DFT results

- cubic diamond (carbon): LDA G_VRH 550.6 GPa, E_Hill 1183 GPa, C11 1109 GPa, C12 140.7 GPa, C44 600.0 GPa [observed: shear modulus = 532.6 GPa (diamond, single crystal, GHz-ultrasonic interferometry), Young's modulus = 1000 GPa (diamond, type IIa), C11 = 1100 GPa (diamond, single crystal, accuracy about 10 per cent, diffuse X-ray scattering), C12 = 124 GPa (diamond, single crystal, 298 K, adiabatic), C44 = 576 GPa (diamond, 300 K)]